Calculations on tetragonal CsRbTe [P4/nmm] (+3% equibiaxial strain in (001)) with r²SCAN yield a volume of 57.8 Å³/atom.
With GGA-PBEsol, we obtain for rhombohedral MgZn$_{3}$S$_{3}$Se [R3m] (remark: doubtful) a mean κ$_{lat}$ (T = 300 K) of 13.92 W/(m·K), a phonon thermal conductivity perpendicular to the c-axis at room temperature of 13.80 W/(m·K) and an average lattice thermal conductivity of the isotopically pure crystal at room temperature of 14.49 W/(m·K).
With r2SCAN+rVV10, we obtain for tetragonal TiNbMoGa [P4mm] an E$_{form}$ of -0.36 eV per atom.
Calculations on NaGaGeSeS3 [P1] with GGA-PBEsol (remark: without LO-TO splitting) yield a maximum zone-center phonon frequency (no LO-TO splitting) of 387 cm-1.
Calculations on hexagonal In$_{3}$As$_{2}$Sb [P6$_{3}$mc] with PET-OMat-S (machine-learned potential) (remark: metallic, and in good metals electrons carry most of the heat; the lattice part leaves out scattering by electrons, so may be too high) yield a mean κ$_{lat}$ (T = 300 K) of 7.289 W/(m·K), a phonon thermal conductivity perpendicular to the c-axis at room temperature of 7.876 W/(m·K), a lattice thermal conductivity parallel to c (300 K) of 6.117 W/(m·K) and an average lattice thermal conductivity of the isotopically pure crystal at room temperature of 7.309 W/(m·K).
With HSE06+BSE, we obtain for monoclinic MgCdH$_{2}$O$_{2}$F$_{2}$ [Pm] a ground-state direct-exciton binding energy of 1.103 eV, an optical gap (lowest bright exciton) of 3.688 eV and a n(589 nm) with excitonic effects of 1.662.
Calculations on TiZrSn2P2 [P4mm] with GGA-PBEsol yield a D(E) averaged from about 0.2 eV below to about 0.2 eV above E$_{F}$ of 0.497 states/eV per atom.
Calculations on orthorhombic Ta$_{3}$GaC [Cmcm] with r²SCAN yield a lowest zone-center optical phonon frequency (negative if imaginary) of 93.90 cm-1.
Calculations on tetragonal AuCuZnAl [P4mm] with PET-OMat-S (machine-learned potential) yield a volume of 14.7 Å³/atom.
With PBEsol on HSE06 bands + spin-orbit coupling, we obtain for Ca2SSe [R3m] an isotropic average of the electron mobility at room temperature of 36.22 cm2/V·s, an ab-plane electron mobility μ$_{e}$ at room temperature of 41.79 cm2/V·s and an electron mobility along the c axis at room temperature of 25.10 cm2/V·s.
With GGA-PBEsol, we obtain for hexagonal MoVSe$_{4}$ [P$\bar{6}$m2] a maximum local spin moment of 1.177 μ_B.
Calculations on MgZn3S4 [Pm] with r2SCAN+D3(BJ)-ATM yield a volume of 20.1 Å³/atom.
With HSE, we obtain for infinite-layer LaNiO$_{2}$ (-2% equibiaxial strain in (100)) (remark: doubtful) a volume of 12.8 Å³/atom.
Calculations on AlB2-type TiB$_{2}$ (-0.75% strain applied along the [11$\bar{2}$0] axis) with r2SCAN+rVV10 yield a volume of 8.5 Å³/atom. In experiments on unstrained TiB2 (P6/mmm), the volume is 8.59 Å³/atom (diffraction).
Calculations on tetragonal Pd$_{2}$Ag$_{2}$Al [I4/mmm] ([100], [001] shear strain component = +4.5%) with GGA-PBEsol yield a D(E) averaged from about 0.2 eV below to about 0.2 eV above E$_{F}$ of 0.273 states/eV per atom, an energy difference ΔE with respect to the unstrained lattice of 6.635 meV per atom and a τ of 3.186 GPa.
Calculations on rhombohedral ordered GaP$_{0.5}$Sb$_{0.5}$ [R3m] (+1.2% equibiaxial strain in (0001)) with DFT-LDA yield a volume of 24.4 Å³/atom.
Calculations on orthorhombic Be$_{2}$PN$_{3}$ [Cmc2$_{1}$] with DFT-LDA yield a conduction-band effective mass of 0.56 mₑ.
Calculations on cubic MgHf$_{3}$N$_{4}$ [Pm$\bar{3}$m] with r²SCAN yield a unit cell dimension a of 4.485 Å, a crystallographic density D$_{x}$ of 11.33 g/cm3 and a mean nearest-neighbour (NN) spacing of 2.243 Å.
Calculations on orthorhombic Ga$_{3}$AlPSb$_{3}$ [Amm2] with HSE (remark: without LO-TO splitting) yield a maximum zone-center phonon frequency (no LO-TO splitting) of 359 cm-1.
Calculations on rhombohedral VZrCN [R$\bar{3}$m] with SevenNet-l3i5 (machine-learned potential) (remark: without LO-TO splitting) yield a maximum zone-center phonon frequency (no LO-TO splitting) of 618 cm-1.
With DFT-LDA, we obtain for triclinic Hg$_{2}$AsI$_{2}$ [P$\bar{1}$] (at 2 GPa) a volume of 26.8 Å³/atom.
Calculations on In3AlP4 [Pmm2] (on the lattice of In3AlAs4) with r²SCAN yield a mean nearest-neighbour (NN) spacing of 2.545 Å and an average distance from the P site to its 4 nearest neighbors of 2.598 Å.
Calculations on orthorhombic Fr$_{2}$Na$_{6}$Te$_{3}$Se [Fmm2] with SCAN (remark: doubtful: it includes the strain energy of another functional's geometry) yield an E$_{form}$ of -1.04 eV per atom.
Calculations on CuAu-ordered CuAlSe2 [P-4m2] (+1.6% uniaxial strain along [110], other dimensions held) with vdW-DF-cx (remark: doubtful: differences from other cells or methods may come from unequal k-meshes, smearings or other settings; without LO-TO splitting) yield a maximum zone-center phonon frequency (no LO-TO splitting) of 369 cm-1.